Formula	Symmetry	System	Method	Remark	Result	experiment
wurtzite cuprous hydride	-	under biaxial strain of -1.2% in the (0001) plane	TPSS	-	hole conductivity effective mass (directional harmonic mean) 0.509 m₀	-
AuPd₂Pt	P4/mmm, No. 123	-	HSE12s+SOC	without LO-TO splitting	maximum zone-center phonon frequency (no LO-TO splitting) 199 cm-1	-
MnAuCsTe₂	Cmme, No. 67	↑↑↓ spin order	SOGGA11	-	maximum site-projected spin moment 4.164 μB; ΔE vs. the calculation with initially parallel spins -162.3 meV per Mn atom	-
AgK₅O₂Se	P4/mmm, No. 123	-	HISS	-	lowest optical phonon frequency at Γ (imaginary shown as negative) 64.45 cm-1	-
PtPbO₄	P2/m, No. 10	-	MS-B86bl	-	formation energy per atom -0.5 eV atom⁻¹	-
AlCu₄Ag₂	R3m, No. 160	-	EAM (force field)	without LO-TO splitting	maximum zone-center phonon frequency (no LO-TO splitting) 265 cm-1	-
Pd₃Pt₃Lu₂	Pmmm, No. 47	-	LAK	-	cell volume per atom 18 A^3/atom	-
inverse perovskite Sr₃GeO	Pnma, No. 62	uniaxial strain ∥ [010]: +1.2%	DFT (PBEsol)	-	strain-induced change in total energy 0.925 meV atom⁻¹; uniaxial stress (tension positive) 0.991 GPa	-
TiHf₃Se₅Te₃	P3m1, No. 156	uniaxial strain ∥ [11̄00]: +1.6%	TASK	-	near-Fermi-level density of states (DOS, window half-width ≈ 0.4 eV) 0.223 states/eV per atom	-
AlGaSb₂	Pmm2, No. 25	-	hybrid DFT (HSE06)	-	formation energy per atom -0.3 eV atom⁻¹	-
Rb3CrO4	I-42m	-	CHGNet 0.3.0 (machine-learned potential)	without LO-TO splitting	maximum zone-center phonon frequency (no LO-TO splitting) 823 cm-1	-
WPt5	P4/mmm	-	DFT (PBEsol)	without LO-TO splitting	maximum zone-center phonon frequency (no LO-TO splitting) 192 cm-1	-
C₁₀H₄F₃NO₂S	P2₁/c, No. 14	under 2 GPa pressure	LAK	doubtful	hole conductivity effective mass (directional harmonic mean) 4.099 m₀	-
RhNi4	I4/mmm	-	LDA+SOC	-	magnetic moment 0.6 μB/atom	-
MnNaCsH₆	F4̄3m, No. 216	-	DFT (PBEsol)	doubtful	hole conductivity effective mass (directional harmonic mean) 1.601 m₀	-
wurtzite magnesium telluride	P6₃mc, No. 186	-	PET-MAD-S 1.6+D3(BJ) (machine-learned potential)	-	cell volume per atom 33 A^3/atom	volume 32.42 Å³/atom (diffraction)
YGeTaO6	P-31m	-	SevenNet-l3i5 (machine-learned potential)	-	Voigt–Reuss–Hill shear modulus 61.71 GPa; VRH-averaged elastic modulus E 160.8 GPa; maximum zone-centre vibrational frequency of the computational cell 728.9 cm-1; energy difference ΔE with respect to the P3̄1c ordered configuration 4.684 meV atom⁻¹; ν_H 0.303; aggregate compressional wave velocity V_P 5.844 km s⁻¹	-
ZrTi₅	Amm2, No. 38	-	DFT (PBEsol)	-	near-Fermi-level density of states (DOS, window half-width ≈ 0.2 eV) 1.203 states/eV per atom	-
Co₂W	C2/m, No. 12	-	HISS	-	cell volume per atom 12 A^3/atom	-
NiTi₂F₉	P3̄m1, No. 164	-	WC	doubtful: it includes the strain energy of another functional's geometry	formation energy per atom -2.9 eV atom⁻¹	-
Sn₃Pb₃SSe₅	P3m1, No. 156	-	DFT (PBEsol)	-	formation energy per atom -0.5 eV atom⁻¹	-
Al₃GaP₃As	Pm, No. 6	-	SCAN+rVV10	-	calculated bandgap 1.6 eV	-
AuTi₄AsP₂	P6̄m2, No. 187	-	DFT (r2SCAN)	-	calculated density 6.548 g/cm^3; average nearest-neighbor distance ⟨d_NN⟩ 2.493 Å; lattice constant a 3.496 Å; unit-cell parameter c 12.59 Å; average distance from the P site to its 6 nearest neighbors 2.431 Å	-
Zn₂Be₂STe₃	Pmm2, No. 25	under 2 GPa pressure	MACE-MPA-0 (machine-learned potential)	-	cell volume per atom 23 A^3/atom	-